Simulation summary

Rb2TiF6 (space group P-3m1), (0001) surface
functional: r2SCAN+U+rVV10
ionization energy: 8.24 eV

Cs2Cd3S4 (space group Pnma), neutral Cd vacancy
functional: r2SCAN+rVV10
net magnetic moment of the vacancy supercell relative to the pristine supercell: 0.00 μ_B

cubic Bi3La2Sr2 (space group #199)
functional: r2SCAN+rVV10
calculated electronic band gap: 0.00 eV

monoclinic LiTiO5As (space group #14), (100) face, against: Si
functional: band alignment (HSE06, as a correction to r2SCAN+rVV10)
HSE06 conduction-band discontinuity ΔEC at the lowest-energy face with respect to silicon: 0.31 eV
HSE06 hole injection barrier from silicon at the most stable surface: 3.37 eV
lower of the electron and hole barrier heights from silicon calculated with HSE06: 0.31 eV

trigonal Hg4Sc5B8 (space group #164)
functional: r2SCAN
formation energy per atom: -0.67 eV per atom

orthorhombic InScSe3 (space group #36)
functional: r2SCAN
r2SCAN high-frequency relative permittivity: 7.32

tetragonal CoFeB8 (space group #115)
functional: r2SCAN
D_calc: 4.95 g/cm^3
formation energy with respect to competing phases: 269 meV/atom
cohesive energy: 5.73 eV per atom
D(EF): 0.27 per eV per atom

monoclinic Hf3Ca2O8 (space group #12)
functional: r2SCAN
energy of the self-trapped electron level below the conduction band edge: 1.31 eV
electron self-trapping energy: 0.21 eV
Hf-centered electron polaron level depth: 1.31 eV

CsRbSi2Te4 (space group Fmm2)
functional: the study of doping limits (r2SCAN, against HSE06's band edges)
lowest Fermi level attainable by p-type doping, referenced to the VBM: 0.67 eV

FeSe2 (space group P21/c)
functional: r2SCAN+rVV10
formation energy per atom: -0.32 eV per atom
expt.: FeSe2 (Pnnm): formation enthalpy = -108.7 kJ/mol (powder, 298.15 K, assessed thermochemical data)

hexagonal GeS (space group #186), (10-10) face
functional: r2SCAN+rVV10
remark: perhaps lowered by a distortion
specific surface energy: 0.19 J/m^2

A15 PtV3 (space group #223), (221) face
functional: r2SCAN
specific surface energy: 2.87 J/m^2

tetragonal AlMg10Si8AsP20 (space group #82)
functional: r2SCAN
magnetic moment per atom: 0.00 μB per atom

tetragonal W4VGe2Si (space group #140), (112) face
functional: PBEsol
specific surface energy: 2.38 J/m^2

tetragonal AlRe4WTa2 (space group #139)
functional: r2SCAN
magnetic moment per atom: 0.00 μB per atom

La2PdGa (space group Pmmn)
functional: r2SCAN
atomic volume: 26.8 Å^3/atom